Computed values

| compound | system | method | result | experiment |
|---|---|---|---|---|
| wurtzite zinc monosulfide | from an initial WZ structure | PBE | volume 20 Å³ per atom | volume = 19.81 Å³/atom (diffraction) |
| AlB2-type titanium diboride | - | PET-OMAD-S (machine-learned potential) | shear modulus (Hill average) 248.4 GPa; Young's modulus (Hill average) 555.1 GPa; elastic constant C11 635.3 GPa; elastic constant C12 61.73 GPa; elastic constant C13 90.30 GPa; elastic constant C33 443.8 GPa | shear modulus = 263 GPa, Young's modulus = 565 GPa (polycrystal, 293 K, evaluated trend of published measurements), C11 = 654.4 GPa (single crystal, 300 K), C12 = 48 GPa (single crystal, dynamic resonance), C13 = 98.4 GPa (single crystal, 300 K, rectangular parallelepiped resonance), C33 = 458.1 GPa (single crystal, 300 K) |